GGA-PBE gives kagome iron germanide a lattice constant a of 4.961 Å, a lattice constant c of 4.044 Å, a density of 7.424 g/cm³, a mean distance to the nearest neighbour of 2.478 Å and a shortest distance between two atoms of 2.478 Å. Experiment gives it a = 4.998, c = 4.051 Å (single crystal, 293 K, single-crystal X-ray diffraction). PET-MAD-S 1.6 (machine-learned potential) predicts that a neutral Ge interstitial in Ge3Si (space group P3m1) (32-atom cell, Ge-rich) (remark: doubtful: the cell, or its vacuum, may be too small for this result) has a formation energy of 3.8 eV. HSE06@PBE gives an ordered Sr0.5Ca0.5F2(11-20) slab (space group R-3m, no. 166) (film thickness 7.9 Å) an ionization energy of 8.5 eV. GGA-PBE predicts that the (100) surface of HfZrO4 (space group Pmmn) (3.6 Å film) has an ionization energy of 6.3 eV. r²SCAN gives a nanosheet of O2PbSn (space group P4mm, no. 99) (3-layer) (remark: doubtful) an ionization energy of 5.7 eV. GGA-PBE gives the (110) surface of GeSe2 (space group I-42d) (6.4 Å film) an ionization energy of 5.9 eV. GGA-PBEsol gives ordered Sc0.6In0.2Al0.2N (space group I4mm, no. 107) a formation energy of -1.4 eV/atom. r²SCAN predicts that a neutral vacancy on the phosphorus sublattice (next to 2 P) in ordered CdAs0.5P1.5 (space group C2, no. 5) (24-site supercell) has a largest shift of a host atom of 0.653 Å. PET-MAD-S 1.6 (machine-learned potential) predicts that C2Ge2PbSn3 (space group R3m, no. 160) has a shear modulus (Hill average) of 15.81 GPa, a Young's modulus (Hill average) of 42.48 GPa, an elastic constant C11 of 99.99 GPa, an elastic constant C12 of 44.61 GPa, an elastic constant C13 of 22.53 GPa and an elastic constant C33 of 54.62 GPa. DFT-LDA gives InGa3Al2N6 (space group P3m1) a calculated widest gap near the Fermi level of 1.094 eV and a calculated gap between filled and empty levels of 1.094 eV. GGA-PBEsol predicts that a nanosheet of Janus SSeSn (2-layer) has a calculated band gap of 0.8 eV. In the lab, SSeSn (alloy, P-3m1) shows a band gap of 1.59 eV (nanostructure, diffuse reflectance). PW91 gives an As2In3Sb(100) slab (space group I-4m2, no. 119) (film thickness 4.4 Å) an ionization energy of 4.8 eV. HSE06@PBE gives a nanosheet of ordered Sn0.5Ge0.5S0.5Se0.5 (space group Pm, no. 6) (1L nanosheet) (remark: doubtful) an electron affinity of 3.7 eV. GGA-PBE gives the (001) surface of Mg2Zn (space group C2/c) (10.0 Å film) a mean distance to the nearest neighbour of 2.929 Å, a distance between the film's outermost nuclei of 7.705 Å and a shortest distance between two atoms of 2.914 Å. SevenNet-l3i5 (machine-learned potential) gives Br6K2P3RbTi3 (space group P-62m, no. 189) a bulk modulus of 36 GPa. GGA-PBE gives a (010) film of CoFe (about 10 Å thick ({110} on the underlying cubic axes)) a net magnetic moment of 2.2 μB/atom.